First-principles data

[MS2] α-TeO2 (space group P41212): lattice constant a = 4.839 Å, lattice constant c = 7.620 Å; vs lab value: a = 4.8 Å (tetragonal)
[HSE06+D3] manganese(II) niobate (MnNb₂O₆) (space group Pbcn) (remark: D3 may have made this false): lattice constant a = 14.350 Å, lattice constant b = 5.720 Å, lattice constant c = 5.034 Å; vs lab value: a = 14.424, b = 5.761, c = 5.084 Å (diffraction, on the paper's own axes)
[LDA] orthorhombic caesium lead bromide (space group Pnma) (remark: it relaxed far from the starting structure): isotropic shear modulus = 7.16 GPa, isotropic Young's modulus = 19.2 GPa, isotropic Poisson's ratio = 0.338, elastic constant C11 = 36.2 GPa, elastic constant C12 = 15.3 GPa, elastic constant C13 = 19.0 GPa; vs lab value: Young's modulus = 15.8 GPa
[r²SCAN+rVV10] zinc-blende CdSe (space group F-43m): lattice constant a = 6.101 Å; vs lab value: a = 6.05 Å (cubic, 300 K)
[r²SCAN+rVV10 with independent particles and HSE06's gap, where absorption reaches 1 per μm] α-K₂Hg₃Sn₂S₈, on the r2SCAN+rVV10 structure (remark: by direct transitions alone, 0.91 eV above the indirect gap): calculated optical gap = 3.05 eV; vs lab value: band gap = 2.4 eV (α, orthorhombic)
[optB86b-vdW] perovskite neodymium scandium oxide: isotropic shear modulus = 85.2 GPa, isotropic Young's modulus = 219 GPa, isotropic Poisson's ratio = 0.285, elastic constant C11 = 278 GPa, elastic constant C12 = 112 GPa, elastic constant C13 = 129 GPa
[BEEF-vdW, with its ensemble's spread] potassium cyanide (KCN) (space group Pmmn): formation energy = -0.4 eV per atom; vs lab value: KCN (Fm-3m): formation enthalpy = -0.3904 eV/atom (298 K)
[r²SCAN0] A15 vanadium-gallium: volume = 15 Å³ per atom
[revPBE] sodium bromate (NaBrO₃) (space group P2₁3): calculated band gap = 4.7 eV; vs lab value: optical gap = 4.85 eV (single crystal, fundamental absorption, indirect transitions, optical absorption)
[r²SCANh] lithium caesium sulphate (CsLiSO₄) (space group Pnma): formation energy = -2.1 eV per atom
[r²SCANh] MgS (space group F-43m), on the r2SCAN structure: calculated band gap = 4.7 eV
[BLYP] rock-salt yttrium monosulphide: isotropic shear modulus = 38.5 GPa, isotropic Young's modulus = 100 GPa, isotropic Poisson's ratio = 0.303, elastic constant C11 = 196 GPa, elastic constant C12 = 28.8 GPa, elastic constant C13 = 28.8 GPa; vs lab value: shear modulus = 48.88 GPa (single crystal, isotropic average of ultrasonic single-crystal elastic constants), Young's modulus = 125.5 GPa (single crystal, isotropic average of ultrasonic single-crystal elastic constants), Poisson's ratio = 0.284 (NaCl type, polycrystal), C11 = 250 GPa, C12 = 20 GPa
[BEEF-vdW] otavite (cadmium(II) carbonate): lattice constant a = 5.018 Å, lattice constant c = 16.774 Å; vs lab value: a = 4.96, c = 16.33 Å (G0_1 type)
[LDA] zinc-blende gallium(III) antimonide (space group F-43m): volume = 28 Å³ per atom
[revPBE+D3] Mg2Si (space group Fm-3m): lattice constant a = 6.232 Å; vs lab value: a = 6.338 Å (antifluorite, 298 K)
[PBE0] NaAsSe₂ (space group Pbca): lattice constant a = 5.864 Å, lattice constant b = 24.800 Å, lattice constant c = 12.090 Å; vs lab value: a = 5.83, b = 24.27, c = 11.82 Å (diffraction, on the paper's own axes)
[PBE] wolframite-type magnesium wolframate: lattice constant c = 4.970 Å, cell angle β = 90.65 degrees; vs lab value: a = 4.689, b = 5.675, c = 4.928 Å (wolframite, powder x-ray diffraction, on the paper's own axes)
[an optimally tuned hybrid with spin-orbit coupling] rhombohedral cesium tribromogermanate, on the r2SCAN+rVV10 structure: calculated least direct gap = 2.11 eV
[r²SCAN+D3] niobium hemicarbide (Nb₂C) (space group Pnma): formation energy = -0.6 eV per atom; vs lab value: Nb2C (β): formation enthalpy = -195 kJ/mol (298.15 K)
[r²SCAN] Sn2P2S6 (space group Pc): volume = 25 Å³ per atom; vs lab value: volume = 22.86 Å³/atom (diffraction)
[r²SCAN] Bi2Mo2O9 (space group P21/c): electronic permittivity = 4.95
[HSE06] orthorhombic gadolinium orthoaluminate: spin moment of Gd = 6.88 μB; vs lab value: ordered moment = 6.1 μB (for Gd, below 0.83 of the Néel temperature, neutron diffraction)
[vdW-DF-cx] galaxite (manganese(II) aluminate): bulk modulus = 189 GPa; vs lab value: bulk modulus = 200 GPa (single crystal, Brillouin scattering)
[optB88-vdW] matlockite-type SrClF (space group P4/nmm): calculated band gap = 5.9 eV
[vdW-DF2] tolbachite (CuCl2) (space group C2/m): spin moment of Cu = 0.47 μB; vs lab value: ordered moment = 0.5 μB (for Cu, at 2 K, by neutron diffraction, on a powder)
[PET-OMATPES (a learned potential that was trained on r²SCAN), at its own relaxed structure and not DFT's] monoclinic potassium chlorate(V) (space group P2₁/m): volume = 17 Å³ per atom; vs lab value: volume = 17.05 Å³/atom (diffraction)
[HSE06+D3] half-Heusler ErPdBi (remark: 4f levels left out): calculated band gap = 0.3 eV
[vdW-DF3-opt2] hcp Mg (space group P63/mmc): isotropic shear modulus = 17.3 GPa, isotropic Young's modulus = 44.7 GPa, isotropic Poisson's ratio = 0.290, elastic constant C11 = 60.4 GPa, elastic constant C12 = 27.5 GPa, elastic constant C13 = 20.9 GPa; vs lab value: shear modulus = 17 GPa (298 K, annealed), Young's modulus = 45 GPa (hcp, 298 K), Poisson's ratio = 0.29 (isotropic), C11 = 59.43 GPa (single crystal, 298 K, adiabatic, ultrasonic pulse), C12 = 25.7 GPa (hexagonal, single crystal, 298 K), C13 = 21.6 GPa (at room temperature, on a single crystal)
[revTPSS] C40 VSi2 (space group P6422): volume = 12 Å³ per atom; vs lab value: volume = 12.82 Å³/atom (diffraction)
[G0W0@r²SCAN] A-type dipraseodymium trioxide, on the r2SCAN structure (remark: 4f levels left out): calculated band gap = 5.7 eV; vs lab value: optical gap = 3.9 eV (at an unstated temperature, on a single crystal)
[BLYP] powellite (calcium molybdenum oxide) (remark: of the electrons alone, at long wavelengths): refractive index = 1.94, birefringence = 0.00102; vs lab value: refractive index = 1.97 (powellite, at 589 nm, anisotropic crystal), size of the birefringence = 0.011 (powellite, at 589 nm)
[PBEsol] magnesiochromite (magnesium chromite) (remark: in its own antiferromagnetic order): magnetic moment = 0.0 μB per atom